Compound & Symmetry & System & experiment & Method & Remark & Magnetic moment [μB per atom] \\
\hline
ZrVS4 & P-6m2 & - & - & HSE03 & doubtful & 0.2 \\
NiMnCs$_2$I$_6$ & P$\bar{3}$m1, trigonal & uniaxial [1$\bar{1}$00] strain of -3.6% & - & B3LYP & - & 0.3 \\
VNdO$_3$ & Pm$\bar{3}$m, cubic & - & - & TPSS & - & 0.9 \\
Fe$_7$MnB$_4$ & Cmm2, orthorhombic & - & - & vdW-DF-cx & - & 1.0 \\
VTiCa$_2$O$_6$ & P4/mmm, tetragonal & - & - & WC & doubtful & 0.1 \\
InNdBa$_2$ & Fm$\bar{3}$m, cubic & - & - & DFT (r2SCAN) & - & 1.2 \\
NiSnP2O8 & C2/m & - & - & DFT (PBE) & - & 0.2 \\
Ni$_3$Hf$_4$Sb$_2$As$_6$ & P$\bar{4}$m2, tetragonal & - & - & DFT (PBE) & - & 0.0 \\
Ni$_4$Pd & R$\bar{3}$m, rhombohedral & ferromagnetic order & - & PW91 & - & 0.6 \\
magnetite (ferrosoferric oxide) & Fd$\bar{3}$m, cubic & - & saturation moment per atom = 0.586 μB (magnetite, 0 K) & DFT (LDA) & not the ground state & 2.0 \\
Ni$_5$Lu & P6/mmm, hexagonal & uniaxial [1$\bar{1}$00] strain of +1% & - & DFT (PBEsol) & - & 0.3 \\
MnSe & P63/mmc & +0.5% biaxial strain in the (10-10) plane & - & DFT (PBEsol) & - & 0.0 \\
NbCo2Pt & P4/mmm & - & - & WC & - & 0.2 \\
face-centered cubic nickel & - & - & saturation moment per atom = 0.6 μB (bulk value) & RPBE & doubtful & 0.6 \\
CdCl2-type NiCl2 & R-3m & +2% biaxial strain in the (0001) plane, other dimensions held & - & hybrid DFT (HSE06) & - & 0.7 \\
Co$_4$NbTi & Pmma, orthorhombic & biaxially strained by +2.4% in the (010) plane & - & DFT (PBE) & - & 0.3 \\
BiRuFe2O6 & R3 & at 5 GPa & - & DFT (r2SCAN) & not the ground state & 0.7 \\
PrPt4In & F-43m & +1.5% biaxial strain in the (001) plane, other dimensions held & - & DFT (PBEsol) & - & 0.3 \\
RePdSe$_4$ & P3m1, trigonal & external pressure of 0.5 GPa & - & DFT (PBE) & - & 0.0 \\
inverse Heusler CoMn$_2$Ge & F$\bar{4}$3m, cubic & - & saturation moment per atom = 0.7475 μB (polycrystal, 5 K, SQUID) & SCAN & doubtful & 0.7 \\
V$_2$MnCu$_6$F$_{18}$ & P$\bar{3}$m1, trigonal & - & - & DFT (r2SCAN) & - & 0.2 \\
RhSrBaO$_4$ & I4mm, tetragonal & - & - & DFT (PBE) & doubtful & 0.2 \\
Re$_2$Nb$_2$S$_5$Se$_3$ & P3m1, trigonal & - & - & PBE+D3(BJ) & - & 0.0 \\
Bi2Cr4O11 & C2/m & - & - & PBE+U & - & 0.5 \\